DFT results

We ran HSE06 on FeZn (space group Pm-3m) and found that its density of states within about 0.2 eV of the Fermi energy is 0.319 states/eV per atom, its near-E_F spin polarization is -38.02 % and its highest spin magnetic moment among all atomic sites is 3.273 Bohr magnetons.
We ran MS2 on CsRbLi₄BiSb (space group Pmm2) and found that its theoretical electronic band gap is 0.7 eV.
When B₄PAsSb₂ (space group R3m) is calculated with LDA (remark: without LO-TO splitting), the highest Γ-point phonon frequency is 771 cm⁻¹.
When aluminium antimonate (space group I4̄) is calculated with PBEsol, the theoretical electronic band gap is 3.1 eV.
When the potassium lithium oxide KLiO (space group F4̄3m) is calculated with rSCAN, the m_h* (harmonic average over directions) is 5.872 mₑ.
When Ta₂TiSi₃C₆ (space group P3m1) ([0001]–[112̄0] shear strain: +1.2%) is calculated with HISS, the theoretical electronic band gap is 0.0 eV.
We ran r²SCAN+rVV10 on carbon (space group R3̄m) ([11̄00]–[0001] shear strain: +3.6%) (remark: doubtful: the cell may not be fully relaxed) and found that its total energy per atom referenced to zero strain is -0.263 meV per atom and its shear stress is -0.140 GPa.
When the potassium sodium magnesium phosphide KNaMg₂P₂ (space group P4mm) is calculated with PET-MAD-S 1.6 (machine-learned potential), the atomic volume is 23 Å³/atom.
We ran mBEEF on the barium strontium magnesium phosphide BaSrMgP₂ (space group Cmc2₁) and found that its conduction-band effective mass is 0.41 mₑ.
We ran optPBE-vdW on InGa₃BP₅ (space group R3m) and found that its theoretical electronic band gap is 0.2 eV.
We ran PET-OMat-S (machine-learned potential) on Ba₄SeS₃I₄ (space group C2) and found that its Voigt–Reuss–Hill shear modulus is 8.25 GPa, its Young's modulus (Voigt–Reuss–Hill average) is 21.74 GPa, its maximum zone-centre vibrational frequency of the computational cell is 470.1 cm⁻¹, its energy of mixing ΔE_mix (reference states: BaSI and BaSeI, both in space group C2/m) is 4.969 meV per atom, its ν (Hill average) is 0.318 and its polycrystalline longitudinal elastic wave velocity v_l is 2.667 km/s.
We ran HSE06 on MgSrNF (space group R3m) and found that its theoretical electronic band gap is 2.4 eV.
We ran HSE06 on the magnesium zinc oxide MgZnO₂ (space group P4/mmm) and found that its maximum zone-centre vibrational frequency of the computational cell is 578.4 cm⁻¹.
When the magnesium lanthanum zirconium oxide MgLa₂ZrO₆ (space group R3̄) is calculated with LDA, the E_f is -3.6 eV/atom.
When the strontium platinum hydride Sr₂PtH₄ (space group I4/mmm) ((001)-plane biaxial strain: -1%) is calculated with vdW-DF3-opt1, the atomic volume is 14 Å³/atom.
When Li2MgIn (space group Fm-3m) is calculated with r2SCAN, the atomic volume is 19 Å³/atom.
When the silver gold cobalt oxide Ag₂AuCoO₄ (space group Pm) (constrained to the Na₂AuCoO₄ lattice) is calculated with r²SCANh, the highest spin magnetic moment among all atomic sites is 1.706 Bohr magnetons.
When AsP₅ (space group Cm) is calculated with optB88-vdW (remark: doubtful), the conduction-band effective mass is 0.38 mₑ.
When Fr₂MnI₄Cl₂ (space group I4/mmm) is calculated with PBEsol (remark: doubtful: the cell and its end members may not have kept one structure), the energy of mixing ΔE_mix (reference states: Fr₂MnCl₆ and Fr₂MnI₆, both in space group Fm3̄m) is 10.05 meV per atom.
We ran r2SCAN on α-dilithium oxide ((110)-plane biaxial strain: +1.6%) and found that its atomic volume is 8 Å³/atom. Measurements on unstrained Li2O (Fm-3m) find a volume of 8.22 Å³/atom (diffraction).
When ScB₃N₄ (space group P4̄m2) is calculated with PBEsol, the atomic volume is 8 Å³/atom.
We ran BEEF-vdW on intermetallic SrCu₂ (space group P6/mmm) and found that its atomic volume is 23 Å³/atom.
We ran PBEsol on Pt2In2B (space group Immm) and found that its atomic volume is 16 Å³/atom.
When Zr₂GeSiO₈ (space group C2/m) is calculated with r²SCAN+rVV10, the theoretical minimum direct band gap is 1.901 eV.
When the sodium calcium lutetium fluoride NaCaLuF₆ (space group P3) is calculated with PBEsol, the lowest optical-branch frequency at the BZ center (negative for an imaginary mode) is 72.12 cm⁻¹, the mean electronic dielectric constant ε_∞ is 2.449, the static refractive index n(0) averaged over directions is 1.565 and the birefringence (n_e − n_o) is 0.031.
When Pb3SnS2Se2 (space group Cmmm) is calculated with r2SCAN, the maximum distance from Pb to its first-shell neighbors is 3.058 Å.
We ran LDA on the iron manganese boride FeMn₃B₂ (space group Fmm2) ((001)-plane biaxial strain: -1%) and found that its atomic volume is 8 Å³/atom.
When intermetallic WRuCo₂ (space group P4/mmm) is calculated with HSE12s, the lowest optical-branch frequency at the BZ center (negative for an imaginary mode) is 138.9 cm⁻¹.
We ran HSE06+D3 on the cadmium gallium sulfide Cd₂Ga₂S₅ (space group P3̄m1) (constrained to the Mg₂Ga₂S₅ lattice) and found that its theoretical electronic band gap is 1.7 eV.
When Hf2TiN2 (space group R-3m) (+3.38% shear strain between [0001] and [1-100]) is calculated with PBEsol (remark: doubtful: the average over energy may be far from the value at the Fermi level itself, and can even change the other way), the density of states within about 0.2 eV of the Fermi energy is 0.496 states/eV per atom.
We ran HLE16 on the strontium silver sulfide SrAg₂S₂ (space group P3̄m1) and found that its conduction-band effective mass is 0.29 mₑ.
We ran PBEsol on monoclinic copper germanium sulphide (+1.5% biaxial strain in (010), no Poisson relaxation) and found that its total energy per atom referenced to zero strain is 4.794 meV per atom and its mean in-plane stress (negative in compression) is 2.763 GPa.